Calculated properties

When sodium thallium oxide (NaTlO) [P63mc] is calculated with GW (G₀W₀@PBE), the calculated energy band gap is 1.58 eV.
We ran PET-OMat-S (machine-learned potential) on Si2CGe [P-4m2] ((001)-plane biaxial strain: +1%) and found that its mean atomic volume is 15.5 A^3/atom.
When unstrained SnBr2 (Pnma) is measured, the band gap is 3.4 eV (powder, 300 K, diffuse reflectance). When stannous bromide (SnBr2) [Pnma] ((001)-plane biaxial strain: -3.6%) is calculated with rev-vdW-DF2, the calculated energy band gap is 2.30 eV.
We ran rev-vdW-DF2 on niobium tungsten molybdenum selenide (NbW2MoSe8) [Pmm2] and found that its length of lattice vector a is 3.342 angstrom, its unit-cell parameter b is 12.96 angstrom, its c lattice constant is 5.788 angstrom, its ρ_calc is 7.872 g/cc and its mean nearest-neighbour (NN) spacing is 2.549 angstrom.